{"formula": "Fe2OF3", "sg": "Cmcm", "xc": "r2SCAN+U shifted to the HSE06 gap", "static refractive index n(0)": 1.84, "optical dielectric constant": 3.40, "589 nm refractive index": 1.95, "Δn(λ → ∞)": 0.218, "Δn at 589 nm": 0.302, "direct optical absorption onset E_onset at 1 μm⁻¹ [eV]": 2.92}
{"formula": "Bi2NiGeO6", "sg": "R3", "xc": "r2SCAN+U shifted to the HSE06 gap", "static refractive index n(0)": 2.32, "optical dielectric constant": 5.41, "589 nm refractive index": 2.40, "Δn(λ → ∞)": 0.045, "Δn at 589 nm": 0.055, "V_d": 23}
{"formula": "C9H11N3O2S", "sg": "P-1", "xc": "r2SCAN+rVV10 shifted to the HSE06 gap", "static refractive index n(0)": 1.93, "optical dielectric constant": 3.71, "589 nm refractive index": 2.06, "Δn(λ → ∞)": 0.738, "Δn at 589 nm": 0.972, "direct optical absorption onset E_onset at 1 μm⁻¹ [eV]": 3.31}
{"formula": "Ca3MnCl8", "sg": "R-3m", "xc": "r2SCAN+U+rVV10 shifted to the HSE06 gap", "static refractive index n(0)": 1.70, "optical dielectric constant": 2.90, "589 nm refractive index": 1.73, "Δn(λ → ∞)": 0.040, "Δn at 589 nm": 0.042, "V_d": 45}
{"formula": "Ag2Mo3Te3O16", "sg": "C2", "xc": "r2SCAN shifted to the HSE06 gap", "static refractive index n(0)": 2.21, "optical dielectric constant": 4.88, "589 nm refractive index": 2.30, "Δn(λ → ∞)": 0.091, "Δn at 589 nm": 0.108, "V_d": 17}
{"formula": "EuCN2", "sg": "Pnma", "xc": "r2SCAN shifted to the HSE06 gap", "static refractive index n(0)": 2.07, "optical dielectric constant": 4.28, "589 nm refractive index": 2.24, "Δn(λ → ∞)": 0.336, "Δn at 589 nm": 0.340, "direct optical absorption onset E_onset at 1 μm⁻¹ [eV]": 2.65}
{"formula": "Mg30CdZnO32", "sg": "P4/mmm", "xc": "r2SCAN shifted to the HSE06 gap", "static refractive index n(0)": 1.71, "optical dielectric constant": 2.92, "589 nm refractive index": 1.73, "Δn(λ → ∞)": 0.000, "Δn at 589 nm": 0.000, "V_d": 62}
{"formula": "C11H19N4O4P", "sg": "P-1", "xc": "r2SCAN+rVV10 shifted to the HSE06 gap", "static refractive index n(0)": 1.66, "optical dielectric constant": 2.75, "589 nm refractive index": 1.68, "Δn(λ → ∞)": 0.109, "Δn at 589 nm": 0.118, "V_d": 41}
{"formula": "cadmium monosulfide", "sg": "R3m", "xc": "r2SCAN+rVV10 shifted to the HSE06 gap", "static refractive index n(0)": 2.29, "optical dielectric constant": 5.22, "589 nm refractive index": 2.48, "Δn(λ → ∞)": 0.006, "Δn at 589 nm": 0.002, "direct optical absorption onset E_onset at 1 μm⁻¹ [eV]": 2.24, "observed": "CdS (P63mc): electronic permittivity = 5.25 (average over crystal directions); CdS (greenockite, P63mc): refractive index = 2.506 (at 589 nm, anisotropic crystal); CdS (hexagonal, P63mc): size of the birefringence = 0.023 (at 589 nm)"}
{"formula": "Fr3CoF6", "sg": "P-1", "xc": "r2SCAN+U shifted to the HSE06 gap", "static refractive index n(0)": 1.58, "optical dielectric constant": 2.50, "589 nm refractive index": 1.60, "Δn(λ → ∞)": 0.017, "Δn at 589 nm": 0.019, "V_d": 50}
{"formula": "C20H14ClNO4", "sg": "P-1", "xc": "r2SCAN+rVV10 shifted to the HSE06 gap", "static refractive index n(0)": 1.85, "optical dielectric constant": 3.41, "589 nm refractive index": 1.92, "Δn(λ → ∞)": 0.334, "Δn at 589 nm": 0.421, "V_d": 13}
{"formula": "RbCe2CuS4", "sg": "Cmcm", "xc": "r2SCAN+rVV10 shifted to the HSE06 gap", "static refractive index n(0)": 2.26, "optical dielectric constant": 5.10, "589 nm refractive index": 2.39, "Δn(λ → ∞)": 0.111, "Δn at 589 nm": 0.134, "direct optical absorption onset E_onset at 1 μm⁻¹ [eV]": 2.42}
{"formula": "MgSc2F8", "sg": "C2/m", "xc": "r2SCAN shifted to the HSE06 gap", "static refractive index n(0)": 1.50, "optical dielectric constant": 2.25, "589 nm refractive index": 1.51, "Δn(λ → ∞)": 0.062, "Δn at 589 nm": 0.065, "V_d": 83}
{"formula": "Ti2I3Br3", "sg": "Pm", "xc": "r2SCAN+U+rVV10 shifted to the HSE06 gap", "static refractive index n(0)": 2.21, "optical dielectric constant": 4.87, "589 nm refractive index": 2.40, "Δn(λ → ∞)": 0.212, "Δn at 589 nm": 0.308, "direct optical absorption onset E_onset at 1 μm⁻¹ [eV]": 2.31}
{"formula": "Ba2CeZrS6", "sg": "P21/c", "xc": "r2SCAN+rVV10 shifted to the HSE06 gap", "static refractive index n(0)": 2.59, "optical dielectric constant": 6.72, "589 nm refractive index": 2.97, "Δn(λ → ∞)": 0.011, "Δn at 589 nm": 0.019, "direct optical absorption onset E_onset at 1 μm⁻¹ [eV]": 2.43}
{"formula": "GaSnI2Cl", "sg": "Cmcm", "xc": "r2SCAN+rVV10 shifted to the HSE06 gap", "static refractive index n(0)": 2.61, "optical dielectric constant": 6.80, "589 nm refractive index": 2.91, "Δn(λ → ∞)": 0.273, "Δn at 589 nm": 0.423, "direct optical absorption onset E_onset at 1 μm⁻¹ [eV]": 2.60}
{"formula": "RbBa(CO3)F", "sg": "P-6m2", "xc": "r2SCAN shifted to the HSE06 gap", "static refractive index n(0)": 1.53, "optical dielectric constant": 2.34, "589 nm refractive index": 1.54, "Δn(λ → ∞)": 0.089, "Δn at 589 nm": 0.094, "V_d": 68}
{"formula": "copper(II) orthoarsenate", "sg": "P-1", "xc": "r2SCAN shifted to the HSE06 gap", "static refractive index n(0)": 1.91, "optical dielectric constant": 3.64, "589 nm refractive index": 1.96, "Δn(λ → ∞)": 0.191, "Δn at 589 nm": 0.227, "V_d": 24, "observed": "Cu3(AsO4)2 (lammerite, P21/c): refractive index = 1.9 (at 589 nm)"}
{"formula": "PrSmCl3", "sg": "C2/m", "xc": "r2SCAN+rVV10 shifted to the HSE06 gap", "static refractive index n(0)": 2.81, "optical dielectric constant": 7.92, "589 nm refractive index": 2.11, "Δn(λ → ∞)": 0.287, "Δn at 589 nm": 1.308, "direct optical absorption onset E_onset at 1 μm⁻¹ [eV]": 1.12}
{"formula": "B2 caesium iodide", "xc": "r2SCAN shifted to the HSE06 gap+SOC", "static refractive index n(0)": 1.84, "optical dielectric constant": 3.37, "589 nm refractive index": 1.88, "V_d": 26, "direct optical absorption onset E_onset at 1 μm⁻¹ [eV]": 4.73, "calculated onset energy in excess of the band gap E_g [eV]": 0.01, "observed": "refractive index = 1.74 (infrared), electronic permittivity = 3 (table mostly at 300 K)"}
{"formula": "LiSc2NbN4", "sg": "Fmm2", "xc": "r2SCAN shifted to the HSE06 gap", "static refractive index n(0)": 2.88, "optical dielectric constant": 8.30, "589 nm refractive index": 3.21, "Δn(λ → ∞)": 0.139, "Δn at 589 nm": 0.255, "direct optical absorption onset E_onset at 1 μm⁻¹ [eV]": 2.17}
{"formula": "Tl4TeCl2", "sg": "I-42d", "xc": "r2SCAN shifted to the HSE06 gap+SOC", "static refractive index n(0)": 2.95, "optical dielectric constant": 8.73, "589 nm refractive index": 3.73, "Δn(λ → ∞)": 0.172, "Δn at 589 nm": 0.418, "direct optical absorption onset E_onset at 1 μm⁻¹ [eV]": 1.51}
{"formula": "NaPdZr2F11", "sg": "C2/m", "xc": "r2SCAN shifted to the HSE06 gap", "static refractive index n(0)": 1.50, "optical dielectric constant": 2.26, "589 nm refractive index": 1.52, "Δn(λ → ∞)": 0.029, "Δn at 589 nm": 0.031, "V_d": 57}
{"formula": "rhenium tetraphosphide", "sg": "Pbca", "xc": "r2SCAN shifted to the HSE06 gap", "static refractive index n(0)": 3.83, "optical dielectric constant": 14.7, "589 nm refractive index": 4.60, "Δn(λ → ∞)": 0.170, "Δn at 589 nm": 0.536, "direct optical absorption onset E_onset at 1 μm⁻¹ [eV]": 1.78}
{"formula": "Sr2P2O7", "sg": "Pnma", "xc": "r2SCAN shifted to the HSE06 gap", "static refractive index n(0)": 1.60, "optical dielectric constant": 2.56, "589 nm refractive index": 1.61, "Δn(λ → ∞)": 0.002, "Δn at 589 nm": 0.002, "V_d": 80}
{"formula": "Rb4Ga2S5", "sg": "P-1", "xc": "r2SCAN+rVV10 shifted to the HSE06 gap", "static refractive index n(0)": 1.96, "optical dielectric constant": 3.86, "589 nm refractive index": 2.03, "Δn(λ → ∞)": 0.073, "Δn at 589 nm": 0.085, "V_d": 21}
{"formula": "Fr2B12H12", "sg": "Fm-3", "xc": "r2SCAN shifted to the HSE06 gap", "static refractive index n(0)": 1.66, "optical dielectric constant": 2.77, "589 nm refractive index": 1.69, "V_d": 42, "direct optical absorption onset E_onset at 1 μm⁻¹ [eV]": 6.88, "calculated onset energy in excess of the band gap E_g [eV]": 0.65}
{"formula": "ZnPdF5", "sg": "C2/c", "xc": "r2SCAN shifted to the HSE06 gap", "static refractive index n(0)": 1.91, "optical dielectric constant": 3.66, "589 nm refractive index": 2.13, "Δn(λ → ∞)": 0.588, "Δn at 589 nm": 1.009, "direct optical absorption onset E_onset at 1 μm⁻¹ [eV]": 3.01}
{"formula": "Ba2CaS2I2", "sg": "I4/mmm", "xc": "r2SCAN+rVV10 shifted to the HSE06 gap", "static refractive index n(0)": 2.07, "optical dielectric constant": 4.27, "589 nm refractive index": 2.14, "Δn(λ → ∞)": 0.014, "Δn at 589 nm": 0.014, "V_d": 20}
{"formula": "Rb3Tl2Br5", "sg": "C2/m", "xc": "r2SCAN+rVV10 shifted to the HSE06 gap", "static refractive index n(0)": 1.83, "optical dielectric constant": 3.33, "589 nm refractive index": 1.88, "Δn(λ → ∞)": 0.017, "Δn at 589 nm": 0.023, "V_d": 21}
{"formula": "CaCmV2O6", "sg": "Pc", "xc": "r2SCAN+U shifted to the HSE06 gap", "static refractive index n(0)": 2.62, "optical dielectric constant": 6.84, "589 nm refractive index": 2.56, "Δn(λ → ∞)": 0.263, "Δn at 589 nm": 0.241, "direct optical absorption onset E_onset at 1 μm⁻¹ [eV]": 1.86}
{"formula": "NaCuZr2Se5", "sg": "Cmcm", "xc": "r2SCAN shifted to the HSE06 gap", "static refractive index n(0)": 2.98, "optical dielectric constant": 8.85, "589 nm refractive index": 3.58, "Δn(λ → ∞)": 0.509, "Δn at 589 nm": 1.166, "direct optical absorption onset E_onset at 1 μm⁻¹ [eV]": 1.45}